ZrTiN₂ (space group R3̄m, rhombohedral), (101̄0) facet, 5.3 Å film by optB86b-vdW (remark: doubtful: it includes the strain energy of another functional's geometry) -> γ_surf 3.06 J m⁻²
TiSiO4 (space group Cmmm), (010) surface, 9.5 Å film by LDA+U -> calculated smallest valence-to-conduction band gap at the same k-point 0.863 eV
NiAgIn4 (space group I422), (100) surface, 6.8 Å film by DFT-PBE -> WF 4.05 eV
W₃MoGe₃Si₅ (space group Cm, monoclinic), Zn_Ge center (next to 1 Ge, 4 Si and 5 W), 11.1% Zn by DFT-PBEsol -> electronic DOS in a window of about ±0.4 eV centered on the Fermi energy 0.227 states/eV per atom
NaCl-type CdS, (110) facet, 13.3 Å film by DFT-PBEsol -> γ_surf 0.73 J m⁻²
LaPd₂Pt₃ (space group Cmmm, orthorhombic) by r²SCAN+SOC (remark: doubtful: it includes the strain energy of another functional's geometry) -> formation enthalpy -0.70 eV atom⁻¹
W₃MoSi₈ (space group P2/m, monoclinic), Ta_W center (site 1 of 2), 1 in 6 by SevenNet-l3i5 (machine-learned potential) -> ΔE_sub -0.14 eV
Zn6P3BrCl2 (space group P31m) by PET-OMat-S+D3(BJ) (machine-learned potential) (remark: doubtful: the cell and its end members may not have kept one structure) -> mixing energy relative to Zn₂PBr and Zn₂PCl in the P3m1 structure -0.446 meV per atom
GaAlO₃ (space group R3c, rhombohedral), (112̄0) facet, 9.9 Å film by HSE06@PBE -> ionisation energy 8.42 eV
zinc-blende ZnS (space group F-43m), Br substituting for S, 6.25% Br by DFT (LDA) -> calculated max. energy gap near E_F 1.925 eV, calculated energy of the lowest unoccupied state relative to the highest occupied state 0.000 eV [lab value: undoped ZnS (zinc blende, F-43m): band gap = 3.68 eV (direct, bulk)]
AuBe (space group P213) by DFT-r2SCAN -> electronic DOS in a window of about ±0.4 eV centered on the Fermi energy 0.209 states/eV per atom
MoWSe4 (space group P-6m2) by HSE03 (remark: doubtful: the step to a band edge, which was taken from another method's bands, may not hold here) -> calculated max. energy gap near E_F 1.111 eV, calculated energy of the lowest unoccupied state relative to the highest occupied state 1.111 eV [lab value: Mo0.5W0.5Se2 (monolayer, P63/mmc): optical gap = 1.57 eV (monolayer, 300 K, photoluminescence)]
Janus PtSSe (space group P3m1, trigonal), nanosheet, 2 layers by DFT-PBE -> calculated VBM–CBM gap 0.34 eV
ScGa2 (space group Fd-3m) by DFT-r2SCAN -> formation enthalpy -0.57 eV atom⁻¹
Y₂Sc₄InGaN₈ (space group Pm, monoclinic) by PET-OMAD-S+D3(BJ) (machine-learned potential) -> bulk modulus B 196 GPa
beta-NaS (space group P6₃/mmc, hexagonal) by DFT-HSE06 -> calculated max. energy gap near E_F 2.347 eV, calculated energy of the lowest unoccupied state relative to the highest occupied state 2.347 eV